Within DFT-PBEsol, ZrHfSi₂O₈ (space group I4̄m2) (at 12 GPa) is found to have a min. optical phonon freq. at Γ (imag. as negative) of 75.98 1/cm. Within PBE0@PBE, hexagonal gallium phosphide (+2.4% uniaxial strain along [11-20], other dimensions held) is found to have a theoretical smallest valence-to-conduction band gap at the same k-point of 2.544 eV. Experiment gives GaP (P63mc) a band gap of 2.19 eV (nanostructure, film, 10 K, photoluminescence excitation). InSc₂N₃ (space group P4/mmm) (+4.5% uniaxial strain along [001], other dimensions held) was studied in DFT-r2SCAN, where its strain energy Es equals 21.20 meV/atom and its longitudinal stress in uniaxial tension (+) or compression (−) equals 11.60 GPa. Be4I5Br3 (space group P1) (-1% biaxial strain in the (001) plane) was studied in DFT (LDA), where its electron band mass equals 0.45 m₀. Within DFT-PBEsol, Li2BaMgP2O8 (space group P-3m1) is found to have a density of 3.671 g/cc, a mean NN distance of 1.713 Å, an a-axis lattice constant of 5.301 Å, a unit-cell edge length c of 6.793 Å and a d_avg (Li site to first-shell neighbours) of 1.903 Å. Within DFT (LDA), BiSbS₃ (space group R3m) (+3% uniaxial strain along [1-100]) is found to have a theoretical smallest valence-to-conduction band gap at the same k-point of 0.186 eV. AlIn₅N₆ (space group R3) was studied in DFT-r2SCAN, where its density equals 6.487 g/cc, its mean NN distance equals 2.043 Å, its a-axis lattice constant equals 6.013 Å, its unit-cell edge length c equals 16.80 Å and its average In-site bond length (4 nearest neighbors) equals 2.163 Å. Within PET-MAD-S 1.6+D3(BJ) (machine-learned potential), ordered MgS₀.₆Se₀.₄ (space group R3m) is found to have an isotropic shear modulus μ (Hill approximation) of 18.48 GPa, a VRH Young's modulus of 49.83 GPa, a C11 of 82.32 GPa, a C12 of 45.01 GPa, a C13 of 37.14 GPa and a C33 of 88.66 GPa. Within PBEsol+D3, a sheet of As2S3 (-1% uniaxial strain in its plane, at right angles to a shortest lattice vector) is found to have a strain energy Es of 0.487 meV/atom and a uniaxial stress (tension positive) of -0.327 N/m. YSc2InN4 (space group I4/mmm) (+4.5% shear strain between [110] and [001]) was studied in DFT-PBEsol (remark: without LO-TO splitting), where its highest phonon wavenumber at q = 0 (without LO–TO splitting) equals 537 1/cm. Within DFT (LDA), PdCo₃Fe₄ (space group Im3̄m) (+1.5% uniaxial strain along [111]) is found to have a density of states within about 0.2 eV of the Fermi energy of 1.205 states/eV per atom, a spin polarization P close to the Fermi level of -75.16 %, a highest spin magnetic moment among all atomic sites of 2.630 μ_B, a strain energy Es of 2.408 meV/atom and a longitudinal stress in uniaxial tension (+) or compression (−) of 4.798 GPa. Within DFT-PBE, Fe₉Mn₁₄Y₆ (space group Fm3̄m) is found to have a formation energy from the elements of 0.02 eV/atom. Within DFT-PBEsol, SnHfSr₂O₆ (space group P4/m) (remark: doubtful) is found to have an electron band mass of 0.37 m₀. Sr₂CrReO₆ (strontium chromium rhenium oxide) (space group Fm3̄m) (+3% biaxial strain in the (111) plane, other dimensions held) was studied in CHGNet 0.3.0 (machine-learned potential), where its strain energy Es equals 17.48 meV/atom and its direction-averaged in-plane stress σip (positive for tension) equals 7.179 GPa. SnSb₂Te₄ (space group I4̄m2) was studied in DFT-PBEsol, where its density equals 6.405 g/cc, its mean NN distance equals 3.032 Å, its a-axis lattice constant equals 6.100 Å, its unit-cell edge length c equals 12.16 Å and its average Sn-site bond length (6 nearest neighbors) equals 3.056 Å. Measurements on SnSb2Te4 (trigonal, R-3m) find a density of 6.493 g/cm³ (calculated from lattice parameters). Within rev-vdW-DF2, MoTa₃Te₈ (space group P6̄m2) is found to have a volume of 26.5 Å³/atom. Within DFT-r2SCAN, Cr₃P (space group I4̄) (remark: doubtful) is found to have a theoretical energy gap of 0.00 eV. WS₃ (tungsten trisulfide) (space group P6/mmm) was studied in GFN1-xTB (tight binding), where its volume equals 27.6 Å³/atom. Within HSE06@PBE, a 2D slab of BiSb₅Se₉ (+0.8% uniaxial strain in its plane, at right angles to a shortest lattice vector) is found to have a theoretical smallest valence-to-conduction band gap at the same k-point of 1.261 eV. AlPd₂Ir₂As (space group P4mm) was studied in LAK, where its volume equals 16.5 Å³/atom. Within DFT-PBEsol, a 2D slab of MoWS₃Se (remark: doubtful) is found to have a CBM depth below vacuum of 4.31 eV. PtSTe (space group Cm) was studied in PBE+D3(BJ), where its formation energy from the elements equals -0.36 eV/atom. Sc₂O₃ (scandium oxide) (space group R3m) was studied in rigid-ion Morse (force field), where its volume equals 12.7 Å³/atom. Measurements on Sc2O3 (Ia-3) find a volume of 11.92 Å³/atom (diffraction). RbBiO2 (space group R-3m) was studied in mBJ, where its harmonic mean of the directional hole effective masses equals 2.148 m₀.